| formula | space group | case | functional | remark | result | expt. |
|---|---|---|---|---|---|---|
| ordered Sc$_{0.5}$In$_{0.5}$N | Pm, no. 6 | substitutional silicon on the indium site ($\mathrm{Si_{In}}$) (site 1 of 3), 1 out of 6 | DFT-r2SCAN | - | lattice constant a 5.587 angstrom; b-axis length 3.217 angstrom; c-axis lattice parameter 7.866 angstrom; average distance from the dopant site to its 6 nearest neighbors 2.101 angstrom; change in cell volume per atom -2.460 % | - |
| TcNa$_{4}$O$_{5}$ | I4, no. 79 | neutral sodium vacancy defect ($\mathrm{Vac_{Na}}$), 30-atom supercell, referenced to the pure elements | DFT-PBEsol | - | energy of formation 1.4 eV | - |
| TaCa$_{6}$O$_{8}$ | I4/mmm, no. 139 | - | DFT-r2SCAN | - | DOS near E$_{F}$ (about ±0.4 eV) 0.313 states/eV per atom | - |
| Zn$_{6}$Ca$_{5}$Sr(100) | Cmmm, no. 65 | 7.8 Å thick film | DFT-r2SCAN | - | workfunction 3.1 eV | - |
| ZnIr$_{2}$Hf | Fm$\bar{3}$m, no. 225 | neutral hafnium vacancy defect ($\mathrm{Vac_{Hf}}$), cell size N$_{atoms}$ = 32 | mBEEF | doubtful | DOS near E$_{F}$ (about ±0.4 eV) 0.318 states/eV per atom | - |
| NiAs-type AlP | P63/mmc | - | DFT (LDA) | - | heat of formation -0.4 eV per atom | AlP (F-43m): formation enthalpy = -160 kJ/mol (298 K, thermochemical tables) |
| CeSn3S8 | Pm-3m | - | SevenNet-0 (machine-learned potential) | doubtful: the cell and its end members may not have kept one structure | mixing energy relative to CeS$_{2}$ and SnS$_{2}$ in the Fm$\bar{3}$m structure 40.10 meV atom⁻¹ | - |
| BiPd$_{2}$(010) | Cmc2$_{1}$, no. 36 | 18.2 Å thick film | DFT-PBEsol | - | workfunction 4.4 eV | - |
| Ba$_{3}$Se$_{2}$Po | P$\bar{3}$m1, no. 164 | - | r2SCAN+D3(BJ)-ATM | - | direction-averaged hole mass m$_{h}$ (harmonic mean) 0.553 mₑ | - |
| SnTeS$_{4}$ | Pmn2$_{1}$, no. 31 | isolated sheet, thickness of 2 layers | TPSS | - | electron effective mass m* 0.44 mₑ | - |
| VTiC$_{2}$(11$\bar{2}$0) | P6$_{3}$/mmc, no. 194 | 7.4 Å thick film | DFT-r2SCAN | doubtful: the cells may be in different spin or electronic states, so their differences needn't come from the stated change | E$_{surf}$ 3.1 J m-2 | - |
| Sn$_{6}$Cu$_{2}$Au$_{3}$Co | C2/m, no. 12 | - | DFT-r2SCAN | - | volume per atom 20 Å3/atom | - |
| CdPb$_{2}$STe$_{2}$(11$\bar{2}$0) | P$\bar{3}$m1, no. 164 | 10.8 Å thick film | HSEsol | - | electron affinity (EA) 3.7 eV | - |
| CaAg2Zn2 | I4/mmm | neutral Zn vacancy, 25-atom cell, from the pure elements | MS-B86bl | doubtful: it includes the strain energy of another functional's geometry | energy of formation 0.8 eV | - |
| Si$_{4}$CGe$_{3}$ | I$\bar{4}$2m, no. 121 | substitutional nitrogen on the carbon site ($\mathrm{N_{C}}$), 1 out of 8 | DFT-HSE06 | - | calculated widest gap in the density of states around E$_{F}$ 0.660 eV; calculated HOMO-LUMO energy gap ΔE$_{HL}$ 0.000 eV | - |
| Cr$_{4}$CoCuS$_{8}$ | F$\bar{4}$3m, no. 216 | neutral hydrogen interstitial ($\mathrm{H_{i}}$), 28-atom supercell, referenced to the pure elements | DFT-HSE06 | doubtful: it includes the strain energy of another functional's geometry | energy of formation 1.0 eV | - |